{"formula": "CrFe", "sg": "P4/nmm, No. 129", "xc": "r2SCAN", "total magnetic moment per atom [μB/atom]": 0.0, "lab value": "Fe0.5Cr0.5 (alloy, Im-3m): saturation moment per atom = 0.93 μB (saturation magnetisation at 0 K)"}
{"formula": "Ba3MnNpS6", "sg": "R-3c, No. 167", "xc": "r2SCAN+rVV10", "m_e* [m_e]": 28.00}
{"formula": "Hf3ZrC4", "sg": "Pm-3m, No. 221", "xc": "r2SCAN", "computed E_g [eV]": 0.0}
{"formula": "Ca3Cu2Zn7", "sg": "R-3m", "xc": "r2SCAN", "g(E_F) [per eV per atom]": 0.47}
{"formula": "TiCrB3", "sg": "Cmcm, No. 63", "xc": "r2SCAN", "V/N [Å³/atom]": 9}
{"formula": "Ti5InGa2", "sg": "I4/mcm, No. 140", "xc": "r2SCAN", "average net Bader charge per Ti atom [e]": 0.97, "average net Bader charge per In atom [e]": -1.76, "average net Bader charge per Ga atom [e]": -1.54}
{"formula": "SrCrF6", "sg": "C2/m, No. 12", "xc": "r2SCAN+U shifted to the HSE06 gap", "refractive index in the long-wavelength limit": 1.64, "ε_∞": 2.68, "589 nm refractive index": 1.67, "long-wavelength Δn": 0.088, "birefringence (λ = 589 nm)": 0.100, "reciprocal dispersive power": 25}
{"formula": "Ba2V(BO3)2", "sg": "C2/m, No. 12", "xc": "r2SCAN+U", "shear elastic modulus [GPa]": 31.2, "modulus of elasticity [GPa]": 84.4, "Poisson's ratio": 0.35, "crystal density [g cm⁻³]": 5.24, "inverse volume compressibility [GPa]": 82.5, "universal anisotropy factor A_U": 8.8}